{"compound": "MgYPt2Si2", "space_group": "P-3m1", "method": "PBEsol", "formation energy from the elements [eV/atom]": -0.98}
{"compound": "SnSe2", "space_group": "I4/mcm", "method": "HSE06", "volume [Å³ per atom]": 25.7, "experiment": "SnSe2 (P-3m1): volume 25.64 Å³/atom (diffraction)"}
{"compound": "TiSe2", "space_group": "R3m", "method": "rVV10", "lowest q = 0 optical phonon frequency ν_opt (minus sign if imaginary) [1/cm]": 72.60}
{"compound": "Nb2BC", "space_group": "Amm2", "method": "HSE06", "lowest q = 0 optical phonon frequency ν_opt (minus sign if imaginary) [1/cm]": 138.0}
{"compound": "CaMgGe2Al", "space_group": "I-4m2", "method": "PBEsol", "bulk resistivity at room temperature [μΩ-cm]": 29.8}
{"compound": "Mo2RhIr", "space_group": "Pmmm", "method": "MS-PBEl", "remark": "doubtful", "electronic density of states near the Fermi level (within about 0.2 eV) [states/eV per atom]": 0.468}
{"compound": "AgC2N3", "space_group": "Pnma", "system": "-2% uniaxial strain along [001]", "method": "B1WC", "computed lowest direct bandgap [eV]": 5.094}
{"compound": "Pb3S2Se", "space_group": "I4/mmm", "system": "at 1 GPa", "method": "r2SCAN", "remark": "without LO-TO splitting", "highest phonon wavenumber at q = 0 (without LO–TO splitting) [1/cm]": 189}
{"compound": "MgZn2CdS2Se2", "space_group": "Pm", "method": "r2SCAN", "ε(0)": 8.6}
{"compound": "Ta2NbWRu2", "space_group": "Cmmm", "system": "at 15 GPa", "method": "MACE-MPA-0 (machine-learned potential)", "lowest q = 0 optical phonon frequency ν_opt (minus sign if imaginary) [1/cm]": 104.9}
{"compound": "SrRhF6", "space_group": "R-3", "method": "HSE06", "remark": "doubtful: it relaxed to a cell whose proportions differ from the given one's by over 8%", "Hill shear modulus [GPa]": 8.78, "Young's modulus (Voigt–Reuss–Hill average) [GPa]": 17.45, "C11 [GPa]": 15.26, "C12 [GPa]": -6.58, "C13 [GPa]": 5.41, "C33 [GPa]": 25.76}
{"compound": "Au2SnSb", "space_group": "R-3m", "method": "PET-OMat-S (machine-learned potential)", "remark": "doubtful: it relaxed to a cell whose proportions differ from the given one's by over 8%", "volume [Å³ per atom]": 23.7}
{"compound": "Ta3Mo2", "space_group": "R-3m", "method": "PET-OMat-S (machine-learned potential)", "Hill shear modulus [GPa]": 69.31, "Young's modulus (Voigt–Reuss–Hill average) [GPa]": 188.0, "C11 [GPa]": 303.9, "C12 [GPa]": 175.4, "C13 [GPa]": 177.3, "C33 [GPa]": 292.3}
{"compound": "cubic ZnTe", "system": "-1.6% uniaxial strain along [111]", "method": "v2-sregTM", "computed electronic band gap [eV]": 1.59, "experiment": "unstrained ZnTe (cubic, F-43m): band gap 2.26 eV (300 K)"}
{"compound": "AgAlGeS4", "space_group": "I-4", "method": "r2SCAN", "remark": "without LO-TO splitting", "highest phonon wavenumber at q = 0 (without LO–TO splitting) [1/cm]": 431}
{"compound": "HfInN2", "space_group": "P4/mmm", "method": "TM", "volume [Å³ per atom]": 12.3}
{"compound": "CaAl2S4", "space_group": "R-3m", "method": "r2SCAN+D3(BJ)", "ρ [g/cm^3]": 2.393, "average nearest-neighbor distance [angstrom]": 2.288, "lattice parameter a [angstrom]": 3.769, "unit-cell parameter c [angstrom]": 37.62, "mean distance d_avg of the 6 nearest atoms from the Ca site [angstrom]": 2.716}
{"compound": "SrZn2P2", "space_group": "P-3m1", "method": "PET-MAD-S 1.6 (machine-learned potential)", "volume [Å³ per atom]": 20.5}
{"compound": "CaSnN2", "space_group": "I-42d", "method": "PET-OMAD-S (machine-learned potential)", "remark": "without LO-TO splitting", "highest phonon wavenumber at q = 0 (without LO–TO splitting) [1/cm]": 642}
{"compound": "W3Mo3Ru2", "space_group": "P-4m2", "method": "LDA", "electronic density of states near the Fermi level (within about 0.2 eV) [states/eV per atom]": 1.026}
{"compound": "CsRbK2ZnP2", "space_group": "R3m", "method": "PBEsol", "volume [Å³ per atom]": 36.4}
{"compound": "Li2GaScO4", "space_group": "I-4", "method": "LDA+U", "electron effective mass m* [m0]": 0.55}
{"compound": "MoIr5", "space_group": "Cmmm", "system": "at 16 GPa", "method": "GAM", "volume [Å³ per atom]": 13.8}
{"compound": "ScSb3STe5", "space_group": "Pm", "method": "rVV10", "bulk modulus B0 [GPa]": 31}
{"compound": "AgNbSe3", "space_group": "Cmcm", "method": "PET-OMat-S (machine-learned potential)", "volume [Å³ per atom]": 21.7}
{"compound": "LiSbS2", "space_group": "Pnma", "method": "HSE06+D3(BJ)", "computed lowest direct bandgap [eV]": 2.455, "Hill shear modulus [GPa]": 15.81, "Young's modulus (Voigt–Reuss–Hill average) [GPa]": 42.24, "Poisson's ratio (Hill)": 0.336, "longitudinal wave velocity of the polycrystalline aggregate [km s⁻¹]": 4.045, "transverse sound velocity vt of the polycrystalline aggregate [km s⁻¹]": 2.012}
{"compound": "Ba2LaTaO6", "space_group": "R-3", "method": "BLYP", "volume [Å³ per atom]": 17.1}
{"compound": "In2S3", "space_group": "R-3c", "system": "+4.5% shear strain between [0001] and [1-100]", "method": "LDA", "computed electronic band gap [eV]": 0.51, "experiment": "unstrained In2S3 (β, I41/amd): band gap 2.1 eV (indirect)"}
{"compound": "In3GaAs3Sb", "space_group": "Pm", "method": "PET-MAD-S 1.6 (machine-learned potential)", "volume [Å³ per atom]": 28.6}
{"compound": "Cu3Si", "space_group": "Cmmm", "method": "LDA", "computed electronic band gap [eV]": 0.00}
{"compound": "Cu4SnSiS6", "space_group": "Cm", "system": "-3.6% biaxial strain in the (001) plane, other dimensions held", "method": "PET-OMat-S (machine-learned potential)", "lowest q = 0 optical phonon frequency ν_opt (minus sign if imaginary) [1/cm]": 53.79}
{"compound": "BeZnS2", "space_group": "P-4m2", "method": "PET-OMat-S (machine-learned potential)", "remark": "without LO-TO splitting", "highest phonon wavenumber at q = 0 (without LO–TO splitting) [1/cm]": 552}